Simulation summary

Q: What does r²SCAN give for cadmium zinc telluride (Cd6ZnTe7) (R3m, #160) (remark: without LO-TO splitting)?
A: The highest-frequency Γ mode without LO–TO splitting is 182 cm⁻¹.

Task: estimate the GGA-PBEsol result for potassium lanthanum hafnium oxide (KLaHf2O6) (P4/mmm, #123) (remark: without LO-TO splitting).
Answer: highest-frequency Γ mode without LO–TO splitting 780 cm⁻¹

Task: estimate the r²SCAN result for potassium barium oxide (K2BaO2) (P-3m1, #164) (remark: without LO-TO splitting).
Answer: highest-frequency Γ mode without LO–TO splitting 345 cm⁻¹

Q: What does GGA-PBEsol give for aluminum antimonide (P63/mmc, #194) (under biaxial strain of +1% in the (0001) plane) (remark: without LO-TO splitting)?
A: The highest-frequency Γ mode without LO–TO splitting is 295 cm⁻¹.
As measured, unstrained AlSb (F-43m) has a highest zone-centre phonon of 319 cm⁻¹ (infrared reststrahlen reflectivity).

Q: What does GGA-PBEsol give for Sn2Ge3SeTe4 (Imm2, #44) (remark: without LO-TO splitting)?
A: The highest-frequency Γ mode without LO–TO splitting is 159 cm⁻¹.

Task: estimate the SevenNet-l3i5+D3(BJ) (machine-learned potential) result for Hg2Br3I (Cm, #8) (pressure: 2 GPa) (remark: without LO-TO splitting).
Answer: highest-frequency Γ mode without LO–TO splitting 187 cm⁻¹

Q: What does HSE give for LaAg2Al2 intermetallic (I4/mmm, #139) (under biaxial strain of +1.5% in the (110) plane) (remark: without LO-TO splitting)?
A: The highest-frequency Γ mode without LO–TO splitting is 325 cm⁻¹.

Q: What does LDA give for wurtzite indium(III) arsenide (uniaxially strained by +1.6% along [0001]) (remark: without LO-TO splitting)?
A: The highest-frequency Γ mode without LO–TO splitting is 216 cm⁻¹.
As measured, InAs (P63mc) has a highest zone-centre phonon of 217.2 cm⁻¹ (nanostructure, 78 K, Raman scattering).

Q: What does GGA-PBEsol give for rubidium silver tin chloride (RbAgSnCl6) (P312, #149) (remark: without LO-TO splitting)?
A: The highest-frequency Γ mode without LO–TO splitting is 288 cm⁻¹.

Q: What does SOGGA give for scandium yttrium aluminum nitride (Sc2YAl2N5) (R3m, #160) (under biaxial strain of +3% in the (0001) plane) (remark: without LO-TO splitting)?
A: The highest-frequency Γ mode without LO–TO splitting is 658 cm⁻¹.

Task: estimate the r²SCAN result for alpha-tin(II) sulfide (Pnma, #62) (under biaxial strain of -1.2% in the (010) plane) (remark: without LO-TO splitting).
Answer: highest-frequency Γ mode without LO–TO splitting 295 cm⁻¹

Q: What does HSE give for Al2Sc6CO (Fm-3m, #225) (remark: without LO-TO splitting)?
A: The highest-frequency Γ mode without LO–TO splitting is 572 cm⁻¹.